Ca2 Ge2 O7 Zn1 [P-42_1m, #113]
functional: HSE06
calculated bandgap energy: 4.9 eV

TlTaSe3 [Pnma]
functional: HSE06
calculated bandgap energy: 0.6 eV

Ga2 Se2 Te1 [I4_1md, #109]
functional: HSE06
calculated bandgap energy: 2.4 eV

Ag1 Br6 Cs2 Y1 [I4/m, #87]
functional: HSE06
calculated bandgap energy: 4.6 eV

SrSnI4 [C2/m]
functional: HSE06
calculated bandgap energy: 3.0 eV

Ca1 Cl8 Fe2 [C2/c, #15]
functional: r2SCAN+U+rVV10
calculated bandgap energy: 2.7 eV

scheelite-type CaMoO4
functional: PBE0
calculated bandgap energy: 5.8 eV
experimental value: band gap 3.87 eV (powder, optical band gap)

Ga2 Se5 [I4/m, #87]
functional: HSE06 with spin-orbit coupling
calculated bandgap energy: 2.3 eV